First-principles data

formula  space group  system  measured  functional  remark  result
Na2PtH4  I4/mmm  +2% biaxial strain in the (001) plane, other dimensions held  -  r2SCAN meta-GGA  -  strain energy per atom 2.032 meV/atom; direction-averaged in-plane stress σip (positive for tension) 1.220 GPa
ordered Sc0.5Al0.5N  R3m  ε_[1-100] = -1.6%, uniaxial  -  GGA-PBEsol  doubtful  directional harmonic mean hole mass ⟨1/mh*⟩⁻¹ 2.133 m0
YScIn2N4  R-3m  -  -  GGA-PBEsol  -  min. optical phonon freq. at Γ (imag. as negative) 85.75 cm^-1; mean electronic dielectric constant ε∞ 9.032; average linear CTE at 300 K 9.555 ×10⁻⁶ K⁻¹; CTE perpendicular to c at 300 K 9.248 ×10⁻⁶ K⁻¹; linear thermal expansion coefficient parallel to the c axis at 300 K 10.17 ×10⁻⁶ K⁻¹; Grüneisen coefficient at a temperature of 300 K 1.943
K4CdSb2  R-3m  -  -  GGA-PBEsol  -  atomic volume 43 A^3/atom
GaP  -  -  volume = 20.24 Å³/atom (diffraction)  GFN1-xTB (tight binding)  -  atomic volume 23 A^3/atom
NaNGeO  R3m  -  -  DFT-LDA  without LO-TO splitting  highest Γ-point phonon frequency 1014 cm^-1
CaMg2SbAs  P3m1  (1,1) superlattice  -  PET-OMAD-S (machine-learned potential)  -  directionally averaged lattice thermal conductivity κL at 300 K 3.477 W/m·K; κL perpendicular to c at 300 K 3.543 W/m·K; c-axis lattice thermal conductivity at 300 K 3.346 W/m·K; average κL at 300 K (isotopically pure) 3.503 W/m·K
fcc Ca  Fm-3m  ε_biax = -3% in the (001) plane  unstrained Ca (Fm-3m): volume = 43.93 Å³/atom (298 K, diffraction)  PET-OMAD-S (machine-learned potential)  -  atomic volume 40 A^3/atom
TaMo3  Cmmm  -  -  DFT-LDA  -  atomic volume 16 A^3/atom
diamond (C)  -  ε_biax = -1.6% in the (001) plane  -  RPBE  -  strain energy per atom 11.61 meV/atom; direction-averaged in-plane stress σip (positive for tension) -19.18 GPa
gamma-TiAl  -  ε_[110] = -2.4%, uniaxial  -  GGA-PBEsol  -  average Poisson strain 0.911 %
Cd4Te3S  Cm  -  -  PBE+D3  -  electron effective mass 0.07 m0
GaAlBAs3  P3m1  ε_biax = +1% in the (11-20) plane  -  WC  doubtful: the gap is so narrow that the bands may be crossed or inverted  calculated band gap 0.1 eV
BaAg2S2  I4/mmm  -  -  r2SCAN meta-GGA  -  crystallographic density Dx 6.101 g/cm^3; mean nearest-neighbor separation 2.811 angstrom; lattice constant a 4.074 angstrom; c-axis lattice parameter 13.68 angstrom; average distance from the Ag site to its 4 nearest neighbors 2.680 angstrom
YScInN3  P3m1  -  -  PET-OMat-S+D3(BJ) (machine-learned potential)  -  isotropic shear modulus μ (Hill approximation) 101.5 GPa; polycrystalline Young's modulus (Hill) 255.4 GPa; elastic constant C11 338.6 GPa; elastic constant C12 108.3 GPa; elastic constant C13 93.46 GPa; elastic constant C33 320.7 GPa
KNO3-III  -  -  -  GGA-PBEsol  -  min. optical phonon freq. at Γ (imag. as negative) 95.84 cm^-1
B1 NaI  -  -  C44 = 7.37 GPa (single crystal, 293 K, ultrasonic), Poisson's ratio = 0.28 (single crystal, 300 K, isotropic average of handbook single-crystal elastic constants), longitudinal speed of sound = 2.731 km/s (NaCl structure, polycrystal, derived from elastic constants and density, VRH average), transverse speed of sound = 1.518 km/s (NaCl structure, polycrystal, derived from elastic constants and density, VRH average), Debye temperature = 165 K (calorimetric)  GGA-PBEsol  -  elastic constant C44 6.84 GPa; Poisson's ratio (Voigt–Reuss–Hill average) 0.273; longitudinal sound velocity vl (polycrystalline) 2.808 km s⁻¹; S-wave velocity of the polycrystalline material 1.568 km s⁻¹; elastic-constant Debye temperature TD 162.6 K
half-Heusler HfPtGe  F-43m  -  -  PBEsol on HSE06 bands + spin-orbit coupling  -  isotropic average of the electron mobility at T = 300 K 66.81 cm²/Vs; average electron mobility in the strained plane at 300 K 66.81 cm²/Vs; cross-plane electron mobility (normal to the strained plane, 300 K) 66.81 cm²/Vs; isotropically averaged hole mobility (T = 300 K) 194.8 cm²/Vs; in-plane averaged hole mobility μh (strained plane, T = 300 K) 194.8 cm²/Vs; 300 K hole mobility in the direction normal to the strained plane 194.8 cm²/Vs
HgZnP  F-43m  -  -  PET-MAD-S 1.6 (machine-learned potential)  doubtful: the cell is unstable against strain in DFT  elastic constant C11 42.95 GPa; elastic constant C12 64.27 GPa; elastic constant C44 -68.13 GPa
GaBP2  P3m1  ε_biax = -2% in the (0001) plane  -  SevenNet-l3i5 (machine-learned potential)  -  atomic volume 15 A^3/atom
Hf2TaC2N  P-3m1  -  -  r2SCAN meta-GGA  doubtful: it includes the strain energy of another functional's geometry  formation energy per atom -1.4 eV atom⁻¹
beta-NaN3  -  -  -  GGA-PBEsol  -  atomic volume 15 A^3/atom
cubic KTaO3  -  ε_[001] = -4.5%, uniaxial  -  rVV10  -  strain energy per atom 38.64 meV/atom; stress along the uniaxial loading direction (positive for tension) -22.39 GPa
RbN3  P4/mmm  +3% biaxial (100) strain at constant perpendicular cell length  -  r2SCAN meta-GGA  -  strain energy per atom 5.502 meV/atom; direction-averaged in-plane stress σip (positive for tension) 1.702 GPa